DFT results

Formula	Space group	Case	lab value	Functional	Result
KCuO2	No. 63	-	-	r2SCAN+U	theoretical energy gap 1.5 eV
Be3WN4	No. 215	carriers: holes	-	HSE06	m_h* in the lightest direction (HSE06) 0.92 m0; m_h* in the heaviest direction (HSE06) 0.92 m0; HSE06 density-of-states hole mass m_dh 1.80 m0; assured hole DOS mass m_dh calculated with the HSE06 hybrid functional 1.80 m0; p-type Fermi surface complexity factor calculated with the HSE06 hybrid functional 2.8; assured valence-band Fermi surface complexity factor N_v*K* from HSE06 2.8
MnO2	No. 60	-	MnO2 (P42/mnm): ordered moment = 2.34 μB (for Mn)	HSE06	max. atomic moment 2.52 μ_B; J_s 0.00 T; ferromagnetic stabilization energy relative to the lowest competing magnetic order -16 meV per magnetic atom
WTc3	No. 131	-	-	r2SCAN	formation energy from the elements 0.1 eV per atom
CuGe3Si	No. 164	-	-	SCAN	mass density 5.21 g cm⁻³; DOS at the Fermi level 0.09 per eV per atom
Sr2LaCu3O7	No. 47	(001) surface plane	-	r2SCAN	E_surf 0.9 J m⁻²
LiPt4Te4	No. 166	-	-	r2SCAN+D4	mass density 11.05 g cm⁻³; ΔE vs. competing phases 22 meV atom⁻¹; DOS at the Fermi level 0.37 per eV per atom
Mg12Se2S21	No. 143	-	-	PBEsol	net spin moment 0.0 μ_B/atom
Ti2O3	No. 71	-	Ti2O3 (hexagonal, R-3c): density = 4.6 g/cm³ (theoretical density)	r2SCAN	mass density 4.53 g cm⁻³; ΔE vs. competing phases -20 meV atom⁻¹; DOS at the Fermi level 0.39 per eV per atom
stibioclaudetite (SbAsO3)	-	-	volume = 16.33 Å³/atom (diffraction)	r2SCAN+D4	atomic volume 16 A^3/atom
SnGeSe2	No. 160	temperature: 900, bands: hse06, carriers: holes, doping: 19	-	strained cells' levels (r2SCAN, without spin-orbit coupling)	deformation potential constant for holes 3.8 eV
LiCrO2	Pnma	-	-	r2SCAN	formation energy from the elements -2.4 eV per atom